Simulation summary

Crystal	Symmetry	System	Theory	Theoretical band gap [eV]	experimental value
cubic KBr (potassium bromide)	Fm-3m	in the RbBr lattice	r²SCAN	4.7	unstrained KBr (Fm-3m): band gap 7.4 eV
Ag	Fm-3m	-	optB86b-vdW	0.0	band gap 0 eV (a metal, no gap)
rock salt calcium monotelluride	-	-	SCAN	1.9	optical gap 4.1 eV
Zn2STe	R3m	-0.5% uniaxial strain along [0001]	HSE06@PBE	1.1	unstrained ZnS0.5Te0.5 (alloy): band gap 2.36 eV
trigonal SiGe	P-3m1	-	r²SCAN	0.4	Si0.5Ge0.5 (alloy, amorphous): optical gap 1.43 eV (film, hydrogenated a-Si,Ge:H, about 50 at.% Ge, magnetron sputtered, Tauc plot)
otavite (CdCO3)	R-3c	-	PBE0@PBE	5.5	-
rhombohedral AlScN2	R-3m	-0.8% (0001) biaxial strain	PBEsol	0.6	-
cubic Zn4SeS3	P-43m	-	HSE06	3.1	-
trigonal SiC (carborundum)	P3m1	under uniaxial strain of +2% in the [1-100] direction, other dimensions fixed	HSE06	1.5	unstrained SiC (α, P63mc): band gap 3.03 eV (0 K)
marcasite iron disulphide	Pnnm	under 15 GPa pressure	LDA	1.1	-
ScInGaN3	P3m1	+1.5% biaxial strain in the (0001) plane	PW91	1.5	-
HfSiC2	P-4m2	-	rSCAN	0.0	-
zinc-blende CdS	F-43m	-	PBE0	2.9	band gap 2.42 eV (sphalerite, 298 K)
rock salt strontium monoselenide	-	-	GW (G0W0 from LDA)	3.3	band gap 3.81 eV (NaCl structure, 2 K, indirect, X-Gamma)
cubic PtWSi	F-43m	-	PBE	0.0	-
wurtzite boron nitride	-	shear strain of +4.5% between the [1-100] and [0001] directions	HSE03	6.2	unstrained BN (hexagonal, P63/mmc): band gap 6.4 eV (approximate)
MgZnO2	R-3m	+1.5% biaxial strain in the (11-20) plane	PBE0@PBE	4.9	Mg0.5Zn0.5O (alloy): band gap 4.5 eV (film)
antifluorite disodium oxide	-	-	GW (G0W0 from PBE)	3.7	-
PbHgO2	R-3m	-	HSE06@PBE	2.0	-
hexagonal trisodium phosphide	P6_3/mmc	+1% (0001) biaxial strain	HSE06@PBE	1.1	-
rock-salt CaS	Fm-3m	+1.5% biaxial strain in the (001) plane	PBE0	4.3	unstrained CaS (Fm-3m): band gap 4.4 eV
β-Li3N	P63/mmc	+3% uniaxial strain along [1-100]	PBEsol	1.1	unstrained Li3N (P6/mmm): band gap 2.2 eV (300 K)
tetragonal Al2CaSe4	I-4	-	HSE06@PBE	3.9	-
rhombohedral KLaS2 (potassium lanthanum sulfide)	R-3m	-	GW (G0W0 from PBEsol)	4.0	KLaS2 (R-3m): band gap 3.82 eV (doped, band edge in photoluminescence excitation)
Mg2Si	Fm-3m	-1.5% uniaxial strain along [110]	HSE06	0.5	unstrained Mg2Si (antifluorite, Fm-3m): band gap 0.77 eV (0 K, indirect)
trigonal GaYN2	P3m1	-0.75% (11-20) biaxial strain	HSE06@PBE	2.0	-
perovskite caesium calcium fluoride	-	-	GW (G0W0 from PBE)	10.5	-
brucite MgH2O2	P-3m1	uniaxial strain ε = +1% along [11-20]	r²SCAN	5.2	-
AlH3	R-3c	at 1.5 GPa	GW (G0W0 from PBE)	4.6	AlH3 (R-3c) at ambient pressure: optical gap 3.72 eV (powder, UV-vis diffuse reflectance absorption edge)
tetragonal perovskite lead titanium oxide	-	under 8 GPa pressure	HSE06	2.7	-
Janus SnSSe	P3m1	+2% biaxial strain in the (0001) plane	PBE+D3(BJ)	0.5	SnSSe (alloy, P-3m1): band gap 1.59 eV (nanostructure, diffuse reflectance)
cubic NiTiSi	F-43m	uniaxial strain ε = +1.2% along [001]	GW (G0W0 from PBE)	1.1	-